Volume, by material and method

C40H24S2 (P-1). Measurements give 10.57 Å³/atom (200 K, diffraction). Calculations give 10.1 Å³/atom with rVV10 and 10.02 Å³/atom with r2SCAN+rVV10.

BNH3F3 (Pbca). Experiment gives 9.17 Å³/atom (95 K, diffraction) and 9.33 Å³/atom (diffraction). Calculations give 8.65 Å³/atom with r2SCAN+rVV10.

SrNi10P6 (Pnma). Experiment gives 13.30 Å³/atom (diffraction). Calculations give 12.98 Å³/atom with r²SCAN.

C12H20AuF6N4Sb (P-1). Measurements give 10.53 Å³/atom (200 K, diffraction). Calculations give 9.52 Å³/atom with r2SCAN+rVV10.

GaI2 (R3c). In the lab it is 39.97 Å³/atom (diffraction). Calculations give 38.51 Å³/atom with r2SCAN+rVV10.

Ce6B2C3Br3 (P2/m). Measurements give 22.21 Å³/atom (diffraction). Calculations give 21.97 Å³/atom with r²SCAN.

Ag7Zr6F31 (R-3). In the lab it is 12.61 Å³/atom (diffraction). Calculations give 12.37 Å³/atom with GGA-PBEsol, 12.8 Å³/atom with HSE06 and 12.47 Å³/atom with r²SCAN.

C11H10O2 (P21). In the lab it is 9.47 Å³/atom (290 K, diffraction). Calculations give 8.81 Å³/atom with r2SCAN+rVV10.